SevenNet-l3i5 (machine-learned potential) run on VKTe₂O₈ [C2/m, #12] (remark: without LO-TO splitting) finished: highest optical phonon frequency at Γ = 820 1/cm
SevenNet-l3i5 (machine-learned potential) run on ZnAu₂O₄ [Fd3̄m, #227] (remark: without LO-TO splitting) finished: highest optical phonon frequency at Γ = 475 1/cm
PET-OMAD-S (machine-learned potential) run on InAlSb2 [R3m], -1% biaxial strain in the (0001) plane (remark: without LO-TO splitting) finished: highest optical phonon frequency at Γ = 306 1/cm
MACE-MPA-0 (machine-learned potential) run on Sn₂TiBaO₆ [P4mm, #99] (remark: doubtful: it relaxed to a cell whose proportions differ from the given one's by over 8%; without LO-TO splitting) finished: highest optical phonon frequency at Γ = 759 1/cm
MEAM (force field) run on Co₅Cr [P4/mmm, #123] (remark: without LO-TO splitting) finished: highest optical phonon frequency at Γ = 240 1/cm
MACE-MPA-0+D3(BJ) (machine-learned potential) run on Pd₂ZrO₆ [P3̄1m, #162] (remark: without LO-TO splitting) finished: highest optical phonon frequency at Γ = 688 1/cm
MACE-MPA-0 (machine-learned potential) run on Al₄Fe₅Mn [P4/mmm, #123] (remark: without LO-TO splitting) finished: highest optical phonon frequency at Γ = 304 1/cm
PET-MAD-S 1.6+D3(BJ) (machine-learned potential) run on carbon ditelluride [Pbcn, #60], under an applied pressure of 2 GPa (remark: without LO-TO splitting) finished: highest optical phonon frequency at Γ = 1040 1/cm
PET-OMAD-S (machine-learned potential) run on Zn₃HgBeSe₅ [Imm2, #44] (remark: without LO-TO splitting) finished: highest optical phonon frequency at Γ = 490 1/cm
PET-OMat-S (machine-learned potential) run on ZrScTi2Ni8Ga4 [I4/mmm] (remark: without LO-TO splitting) finished: highest optical phonon frequency at Γ = 267 1/cm
r²SCAN run on scandium monoantimonide [P4/mmm, #123] (remark: without LO-TO splitting) finished: highest optical phonon frequency at Γ = 149 1/cm
r²SCAN run on caesium hexafluorosilicate [Fm3̄m, #225] (remark: without LO-TO splitting) finished: highest optical phonon frequency at Γ = 719 1/cm [measured: highest zone-centre phonon 723 cm⁻¹ (powder, infrared absorption in Nujol mull)]
HSE06+D3(BJ) run on C₂H₁₂F₆N₆Ti [C2/m, #12], under an applied pressure of 2 GPa (remark: without LO-TO splitting) finished: highest optical phonon frequency at Γ = 3621 1/cm
EAM (force field) run on Pt₅Mo₃ [Pmm2, #25] (remark: without LO-TO splitting) finished: highest optical phonon frequency at Γ = 210 1/cm
MACE-MPA-0 (machine-learned potential) run on SnCdAsSb [Cc, #9] (remark: without LO-TO splitting) finished: highest optical phonon frequency at Γ = 190 1/cm
MACE-MPA-0 (machine-learned potential) run on Sn2HfPbO6 [P4mm] (remark: without LO-TO splitting) finished: highest optical phonon frequency at Γ = 684 1/cm
PET-OMat-S (machine-learned potential) run on CoPdHf [I4mm, #107] (remark: without LO-TO splitting) finished: highest optical phonon frequency at Γ = 187 1/cm
GGA-PBEsol run on Ag₅Ni₂RuTi₂ [P4/mmm, #123] (remark: without LO-TO splitting) finished: highest optical phonon frequency at Γ = 234 1/cm
SevenNet-0 (machine-learned potential) run on ordered SrS₀.₂₅Se₀.₇₅ [P4/mmm, #123] (remark: without LO-TO splitting) finished: highest optical phonon frequency at Γ = 211 1/cm
PBE0-1/3 run on Mo₂Cu₂O₇ [P1̄, #2] (remark: without LO-TO splitting) finished: highest optical phonon frequency at Γ = 1018 1/cm
SevenNet-0 (machine-learned potential) run on ZnCd₃Mg₂Se₆ [P2/m, #10] (remark: without LO-TO splitting) finished: highest optical phonon frequency at Γ = 260 1/cm
r²SCAN run on FeCo9Ni2 [P3m1] (remark: without LO-TO splitting) finished: highest optical phonon frequency at Γ = 310 1/cm
rVV10 run on tetragonal CHN (remark: without LO-TO splitting) finished: highest optical phonon frequency at Γ = 3106 1/cm
PET-OMat-S (machine-learned potential) run on NiTa₃W₂ [P4/mmm, #123] (remark: without LO-TO splitting) finished: highest optical phonon frequency at Γ = 199 1/cm
rVV10 run on ordered MgPb₂I₅.₅Br₀.₅ [Pm, #6] (remark: without LO-TO splitting) finished: highest optical phonon frequency at Γ = 234 1/cm
PET-MAD-S 1.6 (machine-learned potential) run on Ag₂BaSiSe₄ [I4̄2m, #121] (remark: without LO-TO splitting) finished: highest optical phonon frequency at Γ = 399 1/cm
GGA-PBEsol run on SrN₆ [P2₁/m, #11] (remark: without LO-TO splitting) finished: highest optical phonon frequency at Γ = 2279 1/cm
GGA-PBEsol run on Mg2Sc2Co [I4/mmm] (remark: without LO-TO splitting) finished: highest optical phonon frequency at Γ = 272 1/cm
MACE-MPA-0 (machine-learned potential) run on ordered Hf₃Ga₀.₅Al₀.₅ [P6̄m2, #187] (remark: without LO-TO splitting) finished: highest optical phonon frequency at Γ = 219 1/cm
MACE-MPA-0 (machine-learned potential) run on ZnHg₂Pb₂Te₅ [I4̄m2, #119] (remark: without LO-TO splitting) finished: highest optical phonon frequency at Γ = 137 1/cm
GGA-PBEsol run on PtCrF₆ [P3̄1c, #163] (remark: without LO-TO splitting) finished: highest optical phonon frequency at Γ = 500 1/cm
SevenNet-0 (machine-learned potential) run on ordered SnCd₃S₃.₅Se₀.₅ [P3m1, #156] (remark: without LO-TO splitting) finished: highest optical phonon frequency at Γ = 267 1/cm